Calculated properties

tetragonal Bi1 Na1 Sr1 in P4/nmm; hybrid DFT (HSE06); computed electronic band gap: 0.6 eV
monoclinic Cs6 O5 Zn2 in Cm; hybrid DFT (HSE06); computed electronic band gap: 3.0 eV
monoclinic Cd1 Cs1 Sb1 Se3 in P2$_{1}$/c; hybrid DFT (HSE06); computed electronic band gap: 2.3 eV
Bi2Hg5Si4F36 in P-3; HSE06+D3; computed electronic band gap: 4.3 eV
orthorhombic Cl4 Mg1 Na2 in Pbam; DD-RSH-CAM; computed electronic band gap: 8.7 eV
tetragonal Cd1 Ti1 in P4/nmm; DFT-PBE; computed electronic band gap: 0.0 eV
monoclinic Zn$_{3}$(PO$_{4}$)$_{2}$ (zinc phosphate) in P2$_{1}$/c; hybrid DFT (HSE06); computed electronic band gap: 5.5 eV
cubic ThO (thorium monoxide) in Fm$\bar{3}$m; hybrid DFT (HSE06); computed electronic band gap: 0.0 eV
LuBi3(AsO4)4 in P-4m2; DFT (r2SCAN); computed electronic band gap: 4.0 eV
rhombohedral Lu6 O12 W1 in R$\bar{3}$; hybrid DFT (HSE06); computed electronic band gap: 4.3 eV
spinel CuRh$_{2}$S$_{4}$; hybrid DFT (HSE06); computed electronic band gap: 0.0 eV [measured: band gap = 0 eV (a metal, no gap)]
Ag2CdI4 in I-4; hybrid DFT (HSE06); computed electronic band gap: 2.9 eV